Relaxed structures from a DFT study of interstitial F in SrBi2Ta2O9 (Cmc21)

They can include metastable forms and reference structures, such as a clean host or a free molecule. Learned potentials proposed many of the starting structures, and made any amorphous part.

A periodic cell (Bi16FO72Sr8Ta16, charge -1), relaxed in r2SCAN with forces of up to 0.14 eV/Å left:
113
Lattice="0 0 -11.1166 0 11.1055 -5.5583 12.5713 -2.7764 0" pbc="T T T"
O 10.446 8.38 -15.504
O 1.664 8.383 -15.405
O 6.259 8.428 -15.117
O 8.613 4.574 -14.058
O 0 6.663 -14.121
O 3.922 7.361 -14.113
Ta 10.445 4.182 -14.02
Ta 2.067 6.96 -14.022
Sr 12.549 6.966 -14.005
Bi 5.012 3.999 -13.566
Bi 7.504 6.791 -13.586
Bi 4.991 9.564 -13.538
O 2.085 5.455 -12.768
O 10.456 2.729 -12.7
O 10.915 5.509 -12.653
O 10.488 8.268 -12.73
O 1.674 2.711 -12.612
O 1.673 8.267 -12.623
O 6.27 2.686 -12.375
O 6.219 5.513 -12.384
O 6.281 8.265 -12.342
O 8.59 0.988 -11.353
O 8.64 6.569 -11.432
O 3.933 9.349 -11.362
O 12.535 1.63 -11.266
O 3.941 3.809 -11.335
O 0.016 10.004 -11.337
Sr 12.536 -1.391 -11.218
Ta 10.428 1.371 -11.232
Sr 12.563 4.141 -11.224
Ta 2.094 4.154 -11.246
Ta 10.492 6.899 -11.233
Ta 2.079 9.723 -11.246
Bi 7.489 -1.206 -10.78
Bi 5.038 1.601 -10.759
Bi 7.564 4.447 -10.807
Bi 4.972 7.144 -10.782
O 2.106 0.083 -9.986
O 2.1 5.628 -9.977
O 10.839 0.034 -9.858
O 1.705 2.825 -9.865
O 10.325 2.812 -9.883
O 10.985 5.579 -9.902
O 1.708 8.402 -9.858
O 10.452 8.362 -9.936
O 6.231 0.087 -9.58
O 6.229 5.702 -9.612
O 6.238 8.454 -9.582
O 6.324 2.904 -9.545
O 8.746 5.075 -8.994
O 0.007 1.15 -8.558
O 3.938 1.789 -8.563
O 12.549 3.967 -8.619
O 3.9 7.328 -8.555
O 8.607 -1.041 -8.537
Ta 2.085 1.411 -8.462
Sr 0.002 4.183 -8.477
Ta 2.036 6.962 -8.466
Ta 10.448 -1.379 -8.445
Ta 10.376 4.176 -8.438
Sr 12.541 6.945 -8.437
Bi 7.513 6.815 -8.051
Bi 7.517 1.254 -7.959
Bi 5.002 3.991 -8.002
Bi 4.968 9.54 -7.96
F 8.712 3.433 -7.371
O 2.132 -0.092 -7.225
O 2.028 5.459 -7.198
O 10.445 8.257 -7.172
O 10.902 -0.05 -7.076
O 1.686 2.719 -7.067
O 10.895 2.68 -7.129
O 10.841 5.492 -7.079
O 1.655 8.258 -7.061
O 6.224 -0.077 -6.762
O 6.223 2.657 -6.771
O 6.301 5.428 -6.848
O 6.232 8.263 -6.759
O 8.649 1.031 -5.844
O 3.952 3.788 -5.805
O 8.6 6.547 -5.779
O 12.55 7.187 -5.751
O 3.908 9.315 -5.777
Ta 10.491 1.393 -5.706
Sr 12.539 4.117 -5.675
Ta 2.095 4.162 -5.667
Ta 10.439 6.929 -5.681
Ta 2.057 9.709 -5.677
Sr 12.565 -1.373 -5.637
O 0.052 4.326 -5.556
Bi 7.485 -1.214 -5.227
Bi 4.981 1.559 -5.211
Bi 7.499 4.34 -5.244
Bi 4.976 7.137 -5.187
O 2.119 0.093 -4.423
O 10.409 2.831 -4.379
O 2.187 5.655 -4.428
O 10.831 0.023 -4.302
O 1.783 2.812 -4.268
O 10.859 5.583 -4.306
O 6.25 0.107 -4.018
O 6.257 2.854 -4.008
O 6.22 5.651 -4.021
O 12.562 -1.622 -2.971
O 8.591 -1.036 -2.991
Ta 10.437 -1.371 -2.912
Ta 2.104 1.397 -2.888
Sr 12.55 1.369 -2.887
O 3.953 1.736 -2.924
Bi 7.492 1.225 -2.449
O 2.097 -0.121 -1.655
O 10.841 -0.043 -1.516
O 6.233 -0.081 -1.237

A periodic cell (Bi16FO72Sr8Ta16, charge +1), relaxed in r2SCAN with forces of up to 0.24 eV/Å left:
113
Lattice="0 0 -11.1166 0 11.1055 -5.5583 12.5713 -2.7764 0" pbc="T T T"
O 10.437 8.375 -15.5
O 1.658 8.369 -15.421
O 6.288 8.447 -15.168
O 12.524 3.919 -14.082
O 8.584 4.582 -14.089
O 3.916 7.347 -14.097
Ta 10.431 4.19 -14.017
Ta 2.081 6.977 -14.033
Sr 12.515 6.962 -14.039
Bi 5.048 9.585 -13.655
Bi 5.031 4.026 -13.603
Bi 7.535 6.773 -13.634
O 2.086 5.476 -12.762
O 10.419 2.72 -12.725
O 10.452 8.27 -12.724
O 1.693 2.721 -12.616
O 10.841 5.527 -12.635
O 1.658 8.27 -12.611
O 6.298 2.744 -12.371
O 6.256 5.508 -12.385
O 6.307 8.292 -12.413
Ta 2.073 9.826 -11.377
O 8.585 1.037 -11.329
O 12.546 1.641 -11.307
O 3.924 3.792 -11.323
Ta 2.084 4.189 -11.273
Sr 12.506 4.153 -11.264
O 8.585 6.595 -11.329
O 3.875 9.282 -11.285
O 0.014 9.959 -11.303
Sr 12.529 -1.394 -11.24
Ta 10.44 1.384 -11.239
Ta 10.422 6.935 -11.244
Bi 5.047 7.178 -10.93
Bi 7.541 -1.162 -10.773
Bi 5.006 1.62 -10.777
Bi 7.5 4.376 -10.801
O 2.071 0.082 -9.979
O 2.129 5.685 -9.982
O 10.829 0.027 -9.87
O 10.445 2.833 -9.936
O 10.842 5.589 -9.865
F 1.581 8.376 -9.862
O 10.452 8.383 -9.938
O 1.648 2.872 -9.85
O 6.233 0.096 -9.567
O 6.299 2.891 -9.592
O 6.223 5.679 -9.583
O 6.271 8.465 -9.625
O 3.827 7.637 -8.805
O 8.582 -1.016 -8.578
O 3.914 1.8 -8.622
O 8.579 4.541 -8.551
O 0.003 6.71 -8.581
O 12.546 -1.619 -8.528
Ta 10.431 -1.373 -8.463
Ta 2.065 1.478 -8.526
Ta 10.407 4.196 -8.467
Sr 12.467 1.376 -8.434
Ta 1.974 6.83 -8.371
Sr 12.509 6.989 -8.439
Bi 5.069 9.706 -8.062
Bi 7.512 1.251 -7.983
Bi 5.042 4.061 -8.027
Bi 7.493 6.829 -8.037
O 3.912 6.564 -7.793
O 2.169 -0.071 -7.244
O 10.471 2.723 -7.172
O 1.78 5.377 -7.158
O 10.433 8.255 -7.176
O 10.807 -0.041 -7.079
O 10.856 5.501 -7.085
O 1.66 8.27 -7.106
O 1.665 2.685 -7.047
O 6.236 8.268 -6.863
O 6.228 -0.063 -6.799
O 6.291 2.719 -6.792
O 6.288 5.48 -6.801
O 8.563 1.035 -5.805
O 3.905 3.839 -5.799
O 8.588 6.574 -5.787
O 12.541 7.177 -5.755
O 3.913 9.321 -5.781
Ta 10.422 1.389 -5.67
Ta 10.436 6.929 -5.689
Ta 2.072 9.709 -5.691
Sr 12.485 -1.374 -5.644
O 12.482 1.56 -5.636
Ta 2.056 4.117 -5.646
Sr 12.513 4.127 -5.636
Bi 5.005 7.155 -5.295
Bi 7.53 -1.174 -5.247
Bi 5.024 1.605 -5.238
Bi 7.535 4.373 -5.247
O 2.083 0.036 -4.394
O 10.372 2.849 -4.385
O 2.074 5.623 -4.411
O 10.757 0.03 -4.291
O 1.675 2.795 -4.284
O 10.832 5.586 -4.307
O 6.267 0.13 -4.019
O 6.285 2.893 -4.022
O 6.256 5.652 -4.028
O 12.541 -1.607 -2.955
O 8.558 -1.035 -2.97
O 3.926 1.766 -3.006
Ta 10.406 -1.367 -2.895
Ta 2.08 1.395 -2.89
Sr 12.524 1.385 -2.889
Bi 7.548 1.276 -2.432
O 2.084 -0.094 -1.639
O 10.824 -0.039 -1.515
O 6.28 -0.028 -1.238

A periodic cell (Bi16FO72Sr8Ta16, charge +3), relaxed in r2SCAN with forces of up to 0.62 eV/Å left:
113
Lattice="0 0 -11.1166 0 11.1055 -5.5583 12.5713 -2.7764 0" pbc="T T T"
O 10.44 8.376 -15.455
O 1.701 8.369 -15.384
O 6.213 8.624 -15.127
O 12.561 3.955 -14.097
O 8.594 4.551 -14.062
Ta 10.45 4.184 -13.973
Sr 12.522 6.912 -13.978
Ta 2.058 6.971 -13.984
O 3.931 7.398 -14.031
Bi 5.038 4.15 -13.711
Bi 7.543 6.857 -13.529
Bi 4.91 9.506 -13.412
O 10.521 2.706 -12.692
O 2.027 5.481 -12.72
O 10.453 8.238 -12.7
O 1.592 2.704 -12.585
O 10.866 5.5 -12.595
O 1.649 8.272 -12.586
O 6.214 2.721 -12.508
O 6.266 5.494 -12.384
O 6.251 8.227 -12.306
O 8.67 0.901 -11.521
Bi 4.622 1.631 -11.544
O 3.894 3.761 -11.541
O 8.589 6.469 -11.318
O 3.913 9.29 -11.312
Sr 12.533 -1.422 -11.195
Ta 10.457 1.353 -11.222
Sr 12.533 4.13 -11.178
Ta 2.046 4.163 -11.229
O 0.004 4.359 -11.182
Ta 10.477 6.925 -11.19
O 12.529 7.176 -11.219
Ta 2.055 9.693 -11.186
Bi 7.47 -1.16 -10.903
Bi 7.564 4.497 -10.847
Bi 4.958 7.079 -10.719
O 6.903 1.794 -9.958
O 2.134 0.056 -9.9
O 10.394 2.799 -9.916
O 2.146 5.616 -9.944
O 10.381 8.379 -9.916
O 10.802 0 -9.821
O 5.874 2.741 -9.815
O 1.844 2.792 -9.802
O 10.829 5.568 -9.826
O 1.661 8.358 -9.816
O 6.375 0.448 -9.596
O 6.234 5.601 -9.562
O 6.258 8.378 -9.531
O 8.573 4.55 -8.556
O 0.013 1.15 -8.503
O 12.538 3.898 -8.499
O 3.927 7.326 -8.524
Ta 10.363 -1.382 -8.421
O 8.541 -1.054 -8.421
Ta 1.932 1.364 -8.411
Sr 12.531 1.393 -8.424
Ta 10.414 4.155 -8.431
Ta 2.06 6.947 -8.427
Sr 12.528 6.914 -8.389
F 3.917 1.633 -8.163
Bi 7.529 6.759 -7.961
Bi 4.955 9.512 -8.027
Bi 5.009 4.05 -7.861
Bi 7.762 1.134 -7.68
O 2.077 5.454 -7.169
O 2.038 -0.109 -7.139
O 10.392 2.673 -7.138
O 10.469 8.263 -7.136
O 10.843 -0.062 -7.049
O 1.657 2.718 -7.027
O 10.819 5.486 -7.041
O 1.675 8.262 -7.038
O 6.323 2.659 -6.827
O 6.236 5.483 -6.76
O 6.3 8.302 -6.769
O 6.263 -0.078 -6.671
O 3.964 3.827 -5.843
O 8.579 6.598 -5.775
O 3.922 9.341 -5.811
O 12.559 1.621 -5.687
Ta 2.107 4.164 -5.66
O 12.545 7.152 -5.686
Sr 12.542 -1.403 -5.614
O 8.631 0.964 -5.632
Ta 10.52 1.379 -5.614
Sr 12.545 4.172 -5.63
Ta 10.442 6.925 -5.649
Ta 2.067 9.704 -5.649
Bi 5.093 1.521 -5.291
Bi 7.583 4.419 -5.162
Bi 4.981 7.261 -5.176
Bi 7.531 -1.279 -5.112
O 2.151 0.055 -4.356
O 2.138 5.618 -4.369
O 10.886 0.018 -4.257
O 1.772 2.814 -4.26
O 10.448 2.825 -4.342
O 10.806 5.58 -4.272
O 6.271 2.921 -4.086
O 6.252 0.082 -3.982
O 6.294 5.746 -3.987
O 12.567 -1.674 -2.99
Ta 10.455 -1.37 -2.857
O 8.6 -0.994 -2.935
Ta 2.026 1.395 -2.871
Sr 0 4.196 -2.859
O 3.918 1.733 -2.637
Bi 7.546 1.25 -2.5
O 2.042 -0.075 -1.569
O 10.942 -0.061 -1.504
O 6.205 -0.033 -1.257

A periodic cell (Bi16FO72Sr8Ta16, atomic moments summing to 0.9 μB), relaxed in r2SCAN with forces of up to 0.25 eV/Å left:
113
Lattice="0 0 -11.1166 0 11.1055 -5.5583 12.5713 -2.7764 0" pbc="T T T"
O 10.449 8.374 -15.499
O 1.671 8.368 -15.407
O 6.251 8.434 -15.119
O 8.605 4.57 -14.064
O 0 6.666 -14.1
O 3.927 7.352 -14.114
Ta 10.44 4.184 -14.016
Ta 2.072 6.953 -14.014
Sr 12.557 6.959 -14.006
Bi 4.985 3.98 -13.586
Bi 7.502 6.797 -13.61
Bi 4.998 9.569 -13.54
O 10.447 2.723 -12.698
O 2.091 5.461 -12.749
O 10.498 8.261 -12.738
O 1.675 2.712 -12.614
O 10.9 5.503 -12.642
O 1.679 8.272 -12.621
O 6.272 2.708 -12.37
O 6.208 5.507 -12.397
O 6.284 8.263 -12.34
O 8.617 6.57 -11.478
O 8.59 0.987 -11.352
O 12.537 1.626 -11.273
O 3.938 3.803 -11.331
Ta 10.456 6.948 -11.278
O 12.558 7.181 -11.279
O 3.936 9.339 -11.341
Sr 12.546 -1.397 -11.217
Ta 10.433 1.375 -11.239
Ta 2.089 4.15 -11.237
Sr 12.568 4.142 -11.24
Ta 2.087 9.709 -11.235
Bi 7.503 4.405 -10.913
Bi 7.498 -1.188 -10.762
Bi 5.012 7.134 -10.789
Bi 5.021 1.602 -10.748
O 2.112 0.064 -9.964
O 2.086 5.616 -9.955
O 10.848 0.028 -9.858
O 1.705 2.811 -9.859
O 10.343 2.792 -9.883
O 10.934 5.578 -9.884
O 10.404 8.363 -9.945
O 1.716 8.375 -9.848
O 6.231 0.095 -9.565
O 6.324 2.911 -9.564
O 6.297 5.684 -9.607
O 6.257 8.443 -9.559
O 8.965 5.191 -9.137
O 0.005 1.15 -8.55
O 3.942 1.776 -8.558
O 12.521 3.954 -8.614
Ta 10.457 -1.36 -8.468
O 8.609 -1.034 -8.544
Ta 2.086 1.404 -8.456
Sr 0.013 4.164 -8.459
Ta 2.086 6.96 -8.459
O 3.929 7.294 -8.523
Ta 10.5 4.131 -8.418
Sr 12.551 6.951 -8.439
Bi 7.518 1.255 -7.966
Bi 5.01 4.006 -8.003
Bi 7.464 6.908 -8.002
Bi 4.959 9.585 -7.956
F 8.65 3.624 -7.577
O 2.098 -0.089 -7.192
O 2.011 5.465 -7.187
O 10.442 8.237 -7.177
O 10.887 -0.064 -7.064
O 1.692 2.716 -7.064
O 10.816 2.657 -7.119
O 10.859 5.478 -7.054
O 1.649 8.253 -7.067
O 6.232 -0.073 -6.765
O 6.236 2.671 -6.78
O 6.295 5.449 -6.848
O 6.226 8.283 -6.762
O 8.632 1.055 -5.835
O 3.953 3.796 -5.812
O 8.596 6.556 -5.768
O 3.909 9.319 -5.793
Ta 10.484 1.368 -5.676
Ta 2.096 4.154 -5.666
Ta 10.44 6.917 -5.676
O 12.553 7.184 -5.74
Ta 2.053 9.703 -5.673
Sr 0.002 1.388 -5.639
Sr 12.555 4.106 -5.647
O 0.042 4.32 -5.574
Bi 7.492 -1.203 -5.222
Bi 4.988 1.562 -5.222
Bi 7.496 4.343 -5.248
Bi 4.954 7.138 -5.175
O 2.113 0.072 -4.403
O 10.423 2.82 -4.368
O 2.173 5.639 -4.411
O 10.823 0.008 -4.293
O 1.778 2.805 -4.272
O 10.86 5.578 -4.296
O 6.243 0.101 -4.014
O 6.255 2.856 -4.013
O 6.212 5.644 -4.029
O 12.553 -1.629 -2.975
O 8.583 -1.03 -2.971
Ta 10.431 -1.384 -2.896
Ta 2.1 1.393 -2.885
Sr 12.552 1.366 -2.884
O 3.952 1.737 -2.926
Bi 7.494 1.223 -2.446
O 2.088 -0.114 -1.64
O 10.842 -0.056 -1.511
O 6.226 -0.07 -1.231

A periodic cell (Bi16FO72Sr8Ta16, charge +2, atomic moments summing to 0.9 μB), relaxed in r2SCAN with forces of up to 0.55 eV/Å left:
113
Lattice="0 0 -11.1166 0 11.1055 -5.5583 12.5713 -2.7764 0" pbc="T T T"
O 10.441 8.368 -15.503
O 1.663 8.375 -15.427
O 6.293 8.453 -15.155
O 3.921 7.332 -14.158
O 12.527 3.926 -14.083
O 8.575 4.582 -14.087
Ta 10.423 4.192 -14.018
Ta 2.076 6.971 -14.041
Sr 12.512 6.957 -14.039
Bi 5.008 4.018 -13.59
Bi 7.542 6.771 -13.629
Bi 5.053 9.612 -13.641
O 2.093 5.472 -12.772
O 10.418 2.721 -12.728
O 10.459 8.268 -12.725
O 1.691 2.719 -12.615
O 10.834 5.528 -12.639
O 1.681 8.264 -12.619
O 6.293 2.754 -12.359
O 6.234 5.53 -12.379
O 6.31 8.291 -12.415
Ta 2.08 9.827 -11.38
O 8.58 1.041 -11.339
O 12.546 1.65 -11.304
O 3.92 3.784 -11.33
Ta 2.079 4.186 -11.277
Sr 12.504 4.162 -11.281
O 8.581 6.603 -11.338
O 3.883 9.278 -11.282
O 0.022 9.944 -11.307
Sr 12.524 -1.396 -11.243
Ta 10.439 1.385 -11.241
Ta 10.417 6.933 -11.244
Bi 5.091 7.184 -10.949
Bi 7.556 -1.155 -10.756
Bi 4.993 1.629 -10.769
Bi 7.488 4.381 -10.8
O 2.093 0.09 -9.989
O 2.153 5.696 -9.988
O 10.821 0.022 -9.877
O 10.439 2.831 -9.933
O 10.829 5.582 -9.866
F 1.601 8.383 -9.856
O 10.459 8.38 -9.937
O 1.646 2.878 -9.85
O 6.229 0.097 -9.558
O 6.29 2.895 -9.58
O 6.22 5.692 -9.586
O 6.279 8.473 -9.616
O 3.856 7.588 -8.762
O 8.579 -1.025 -8.582
O 3.91 1.843 -8.61
O -0.001 6.71 -8.601
O 12.548 -1.62 -8.537
Ta 10.43 -1.379 -8.465
Ta 2.056 1.481 -8.525
Ta 10.379 4.195 -8.47
O 8.556 4.531 -8.543
Sr 12.446 1.357 -8.438
Ta 1.909 6.809 -8.378
Sr 12.504 6.99 -8.447
Bi 7.519 1.247 -7.976
Bi 5.043 4.035 -8.003
Bi 7.503 6.823 -8.017
Bi 5.106 9.721 -8.036
O 3.944 6.576 -7.79
O 2.181 -0.078 -7.257
O 10.474 2.724 -7.175
O 1.771 5.362 -7.183
O 10.436 8.255 -7.178
O 10.798 -0.046 -7.083
O 10.858 5.497 -7.094
O 1.683 8.249 -7.111
O 1.653 2.676 -7.044
O 6.23 -0.061 -6.788
O 6.284 2.709 -6.79
O 6.284 5.476 -6.794
O 6.252 8.273 -6.848
O 8.559 1.038 -5.797
O 3.896 3.846 -5.837
O 8.589 6.571 -5.791
O 12.553 7.169 -5.766
O 3.921 9.309 -5.799
Ta 10.422 1.389 -5.67
Ta 10.435 6.926 -5.693
Ta 2.07 9.712 -5.692
Sr 12.48 -1.382 -5.643
O 12.481 1.559 -5.645
Ta 2.041 4.11 -5.646
Sr 12.501 4.128 -5.623
Bi 5.015 7.168 -5.251
Bi 7.548 -1.16 -5.223
Bi 5.016 1.595 -5.218
Bi 7.529 4.368 -5.243
O 2.092 0.05 -4.41
O 10.374 2.848 -4.385
O 2.062 5.626 -4.428
O 10.761 0.027 -4.295
O 1.681 2.799 -4.282
O 10.829 5.584 -4.311
O 6.26 0.131 -4
O 6.272 2.901 -4.019
O 6.252 5.665 -4.028
O 12.547 -1.606 -2.956
O 8.56 -1.024 -2.977
O 3.927 1.773 -2.997
Ta 10.408 -1.365 -2.894
Ta 2.075 1.39 -2.889
Sr 12.521 1.386 -2.889
Bi 7.55 1.301 -2.422
O 2.092 -0.106 -1.651
O 10.826 -0.038 -1.517
O 6.277 -0.019 -1.237

A periodic cell (Bi16FO72Sr8Ta16, charge +5), relaxed in r2SCAN with forces of up to 0.82 eV/Å left:
113
Lattice="0 0 -11.1166 0 11.1055 -5.5583 12.5713 -2.7764 0" pbc="T T T"
O 10.386 8.432 -15.466
O 1.706 8.381 -15.386
O 6.251 8.586 -15.167
O 12.569 3.965 -14.084
O 8.591 4.56 -14.062
O 3.944 7.42 -14.054
Ta 10.458 4.2 -13.963
Sr 12.532 6.929 -13.978
Ta 2.061 6.977 -13.982
Bi 5.07 4.172 -13.686
Bi 7.572 6.85 -13.532
Bi 4.949 9.497 -13.421
O 10.506 2.7 -12.718
O 2.073 5.497 -12.712
O 10.405 8.26 -12.721
O 1.633 2.712 -12.593
O 10.856 5.507 -12.588
O 1.657 8.288 -12.59
O 6.169 2.663 -12.487
O 6.293 5.5 -12.373
O 6.273 8.227 -12.307
Bi 4.482 1.564 -11.686
O 8.603 0.987 -11.466
O 3.905 3.732 -11.49
O 8.591 6.489 -11.313
O 3.932 9.321 -11.335
Sr 12.532 -1.398 -11.195
Ta 10.424 1.368 -11.218
Sr 12.531 4.14 -11.177
Ta 2.045 4.172 -11.223
O 0.005 4.366 -11.224
Ta 10.509 6.953 -11.193
O 12.511 7.186 -11.239
Ta 2.079 9.69 -11.202
Bi 7.478 -1.371 -11.055
Bi 7.675 4.523 -10.844
Bi 5.003 7.014 -10.754
O 2.125 0.064 -9.894
O 10.409 2.834 -9.944
O 2.118 5.618 -9.928
O 10.382 8.421 -9.937
O 10.815 0.039 -9.816
O 6.095 0.314 -9.806
O 6.069 2.541 -9.804
O 1.815 2.8 -9.805
O 10.814 5.596 -9.816
O 1.662 8.363 -9.821
O 6.82 1.467 -9.726
O 6.255 5.556 -9.585
O 6.255 8.334 -9.534
O 8.572 4.567 -8.605
O 0 1.167 -8.492
Sr 12.553 1.403 -8.451
O 12.502 3.912 -8.467
O 3.939 7.295 -8.507
Ta 10.37 -1.337 -8.417
O 8.544 -0.87 -8.386
Ta 1.938 1.378 -8.414
Ta 10.432 4.164 -8.423
Sr 12.523 6.916 -8.383
Ta 2.072 6.964 -8.43
F 3.923 1.657 -8.207
Bi 4.933 9.459 -8.051
Bi 7.559 6.717 -7.982
Bi 5.03 4.073 -7.812
Bi 7.866 1.164 -7.495
O 10.261 2.622 -7.185
O 2.068 5.479 -7.162
O 10.463 8.255 -7.155
O 2.032 -0.087 -7.128
O 1.68 8.291 -7.053
O 10.862 -0.048 -7.029
O 1.673 2.745 -7.027
O 10.779 5.472 -7.014
O 6.367 2.688 -6.813
O 6.235 5.503 -6.752
O 6.307 8.281 -6.782
O 6.288 -0.049 -6.691
O 3.989 3.889 -5.85
O 8.563 6.639 -5.769
O 3.925 9.337 -5.82
O 12.552 1.673 -5.716
Ta 2.125 4.182 -5.668
O 12.529 7.164 -5.687
Sr 12.552 -1.403 -5.629
O 8.644 0.964 -5.559
Ta 10.602 1.403 -5.592
Sr 12.567 4.224 -5.618
Ta 10.44 6.947 -5.63
Ta 2.076 9.714 -5.647
Bi 5.106 1.49 -5.245
Bi 4.959 7.216 -5.155
Bi 7.53 -1.338 -5.08
Bi 7.604 4.428 -5.12
O 2.124 0.052 -4.36
O 10.463 2.88 -4.379
O 2.137 5.626 -4.366
O 1.751 2.836 -4.277
O 10.801 5.617 -4.252
O 10.881 0.051 -4.237
O 6.285 2.915 -4.071
O 6.238 0.053 -3.987
O 6.289 5.737 -3.97
O 12.559 -1.65 -2.98
O 8.571 -1.031 -2.915
Ta 1.984 1.396 -2.901
Ta 10.432 -1.371 -2.85
Sr 0.005 4.207 -2.814
O 3.924 1.698 -2.721
Bi 7.542 1.24 -2.467
O 2.057 -0.043 -1.559
O 10.882 -0.06 -1.487
O 6.207 -0.101 -1.281

A periodic cell (Bi16FO72Sr8Ta16, charge +4, atomic moments summing to 0.9 μB), relaxed in r2SCAN with forces of up to 1.09 eV/Å left:
113
Lattice="0 0 -11.1166 0 11.1055 -5.5583 12.5713 -2.7764 0" pbc="T T T"
O 10.425 8.401 -15.462
O 1.707 8.379 -15.382
O 6.238 8.607 -15.152
O 12.57 3.964 -14.083
O 8.598 4.559 -14.06
Ta 10.461 4.196 -13.962
Sr 12.532 6.926 -13.976
Ta 2.068 6.975 -13.98
O 3.942 7.409 -14.046
Bi 5.059 4.157 -13.685
Bi 7.563 6.85 -13.535
Bi 4.955 9.518 -13.421
O 10.512 2.712 -12.692
O 2.061 5.486 -12.718
O 10.418 8.251 -12.707
O 1.62 2.701 -12.591
O 10.866 5.508 -12.59
O 1.659 8.278 -12.584
O 6.179 2.668 -12.491
O 6.293 5.492 -12.373
O 6.273 8.229 -12.305
Bi 4.499 1.549 -11.696
O 8.615 0.961 -11.468
O 3.901 3.728 -11.521
O 8.596 6.47 -11.309
O 3.933 9.313 -11.316
Sr 12.53 -1.404 -11.191
Ta 10.422 1.36 -11.216
Sr 12.536 4.131 -11.176
Ta 2.051 4.164 -11.226
O 0.009 4.358 -11.208
Ta 10.505 6.943 -11.19
O 12.52 7.181 -11.23
Ta 2.079 9.688 -11.198
Bi 7.461 -1.269 -10.998
Bi 7.65 4.526 -10.837
Bi 4.991 7.04 -10.74
O 2.137 0.065 -9.899
O 10.408 2.812 -9.918
O 2.133 5.617 -9.939
O 10.383 8.401 -9.924
O 10.81 0.019 -9.821
O 6.084 0.339 -9.792
O 6.74 1.571 -9.765
O 5.908 2.584 -9.82
O 1.832 2.797 -9.799
O 10.826 5.583 -9.819
O 1.667 8.362 -9.818
O 6.253 5.57 -9.571
O 6.27 8.35 -9.534
O 8.58 4.556 -8.578
O 0.009 1.164 -8.489
O 12.526 3.907 -8.482
O 3.941 7.293 -8.522
Ta 10.351 -1.36 -8.425
O 8.535 -0.973 -8.44
Ta 1.936 1.373 -8.412
Sr 12.538 1.396 -8.441
Ta 10.435 4.161 -8.422
Sr 12.533 6.912 -8.386
Ta 2.071 6.954 -8.432
F 3.918 1.652 -8.155
Bi 4.943 9.477 -8.059
Bi 7.551 6.74 -7.964
Bi 5.003 4.086 -7.793
Bi 7.885 1.181 -7.555
O 2.077 5.465 -7.168
O 2.035 -0.101 -7.136
O 10.345 2.665 -7.138
O 10.468 8.263 -7.143
O 10.828 -0.046 -7.04
O 1.666 2.734 -7.023
O 10.81 5.486 -7.029
O 1.689 8.275 -7.046
O 6.349 2.693 -6.817
O 6.309 8.297 -6.775
O 6.31 -0.05 -6.7
O 6.233 5.511 -6.741
O 3.976 3.872 -5.831
O 8.578 6.622 -5.774
O 3.93 9.345 -5.815
O 12.557 1.648 -5.701
Ta 2.106 4.176 -5.661
O 12.549 7.163 -5.693
Sr 12.54 -1.404 -5.632
O 8.644 0.984 -5.568
Ta 10.575 1.396 -5.588
Sr 12.561 4.202 -5.621
Ta 10.447 6.937 -5.64
Ta 2.077 9.71 -5.647
Bi 5.11 1.507 -5.287
Bi 4.969 7.244 -5.155
Bi 7.533 -1.308 -5.109
Bi 7.595 4.419 -5.136
O 2.124 0.056 -4.365
O 2.132 5.629 -4.371
O 1.748 2.83 -4.268
O 10.471 2.85 -4.343
O 10.811 5.6 -4.261
O 10.899 0.032 -4.241
O 6.283 2.913 -4.072
O 6.249 0.069 -4.002
O 6.294 5.743 -3.977
O 12.561 -1.668 -2.979
Ta 10.438 -1.369 -2.852
O 8.583 -1.014 -2.931
Ta 1.983 1.392 -2.899
Sr 0.002 4.208 -2.82
O 3.914 1.716 -2.725
Bi 7.535 1.252 -2.494
O 2.071 -0.053 -1.567
O 10.9 -0.056 -1.492
O 6.196 -0.076 -1.307
